Computed values

Calculations on the cobalt silicide Co3Si2 (space group No. 187) (at the lattice parameters of Ru3Si2) with AM05 yield a magnetic moment of 0.52 μB/atom.
Calculations on the europium cadmium niobium oxide Eu3CdNb2O9 (space group No. 164) with PBE+U yield a largest spin moment on one atom of 6.740 μB.
With r2SCAN meta-GGA, we obtain for Co5Pd3Si2Ge2 (space group Pmm2) a calculated band gap of 0.00 eV.
With PBEsol+SOC, we obtain for beta′-AgZn (+1% [111] uniaxial strain, lateral dimensions fixed) a density of states within about 0.2 eV of the Fermi level of 0.251 states/eV per atom and a mean Fermi velocity of 13.93 10⁵ m/s.
With DFT (PBE), we obtain for Ta3B2Si (space group No. 164) (+2.4% uniaxial strain parallel to [0001]) a density of states within about 0.2 eV of the Fermi level of 0.427 states/eV per atom.
Calculations on the potassium lanthanum zirconium oxide KLaZr2O6 (space group No. 38) with DFT (PBE) yield a calculated band gap of 3.27 eV.
Calculations on the tantalum hafnium selenide TaHfSe4 (space group No. 187) with PBE+D3(BJ) yield a density of states within about 0.2 eV of the Fermi level of 0.485 states/eV per atom.
With DFT (PBE), we obtain for w-InN an elastic constant C44 of 46.78 GPa, a Poisson's ratio (Hill average) of 0.309, a Vickers hardness (empirical estimate) of 7.998 GPa, a longitudinal speed of sound in a polycrystal of 5.374 km/s, a transverse speed of sound in a polycrystal of 2.823 km/s and an elastic Debye temperature of 372.3 K. Measurements on it find a Knoop hardness of 1140 kgf/mm² (wurtzite) and a Debye temperature of 660 K (calorimetric, fit over narrow temperature range, heat capacity Debye fit). Measurements on InN (P63mc) find a C44 of 55 GPa (film, grazing-incidence inelastic x-ray scattering).
Calculations on the lanthanum aluminum gallium oxide LaAlGa2O6 (space group No. 146) with DFT-LDA yield a formation energy of -2.74 eV/atom.
With r2SCAN meta-GGA, we obtain for Ti3MoSi2C6 (space group No. 5) (under biaxial strain of +1% in the (001) plane) a density of states within about 0.4 eV of the Fermi level of 0.442 states/eV per atom, an energy relative to the unstrained cell of 1.728 meV/atom and a mean in-plane stress, positive in tension of 2.205 GPa.
With DFT (PBE), we obtain for the palladium selenide PdSe (space group No. 216) a volume of 23.2 Å³/atom. Experimentally, PdSe (P42/mbc) has a volume of 19.50 Å³/atom (153 K, diffraction).
With PET-OMat-S (machine-learned potential), we obtain for ferroelectric LiNbO3 (space group R3c) a volume of 11.1 Å³/atom. When it is measured, the volume is 10.62 Å³/atom (300 K, diffraction).
Calculations on Hf2Sn2S7Te (space group Cm) with PET-OMAD-S (machine-learned potential) yield a volume of 23.8 Å³/atom.
With DFT (PBE), we obtain for ZnPbPAs (space group No. 160) (at the lattice parameters of ZnSnPAs) a density of states within about 0.2 eV of the Fermi level of 0.158 states/eV per atom and a mean Fermi velocity of 4.885 10⁵ m/s.
Calculations on MgFe2O4 (space group Fd-3m) with PBE+U yield a largest spin moment on one atom of 4.310 μB. In experiments on it, the ordered moment is 3.89 μB (spinel, for Fe, Fe3+ on tetrahedral A site, 14 mol% Mg on A sites, neutron diffraction).
With DFT (PBE), we obtain for Eu2STe (space group P4/mmm) a magnetic moment of 3.48 μB/atom.